Within PBE, TaVCN in P3m1, trigonal (remark: doubtful: it includes the strain energy of another functional's geometry) is found to have an enthalpy of formation of -0.59 eV per atom. Within MACE-MPA-0 (machine-learned potential), SnSiO4 in C2 (+1% uniaxial strain along [010]) is found to have a strain energy per atom of 0.315 meV per atom and a stress along the uniaxial loading direction (positive for tension) of 0.551 GPa. Within PBEsol, CsMn2P2 in I4/mmm, tetragonal (spin-paired calculation) is found to have a mean atomic volume of 20.5 Å³ per atom. When CsMn2P2 (I4/mmm) is measured, the volume is 23.87 Å³/atom (diffraction). Within vdW-DF-cx, 2H-tin disulfide ((0001) biaxial strain, ε = -0.5%) is found to have a strain energy per atom of 0.484 meV per atom and an avg. in-plane stress (+ = tension) of -0.688 GPa. Within PBEsol, Zr8Al2C3N3 in P-3m1, trigonal is found to have an enthalpy of formation of -1.33 eV per atom. Within PBEsol, CaScBiTe2Se2 in P2/m, monoclinic (at the lattice parameters of CaYScTe2Se2) is found to have a hole eff. mass (directional harmonic avg.) of 0.410 mₑ. Within GFN1-xTB (tight binding), CuPt-ordered Ga2PAs in R3m, rhombohedral is found to have a mean atomic volume of 23.2 Å³ per atom. Within PBE0@PBE, a 2D sheet of MoS2 (molybdenum disulfide) is found to have a calculated lowest direct band-gap energy E_dir of 2.987 eV.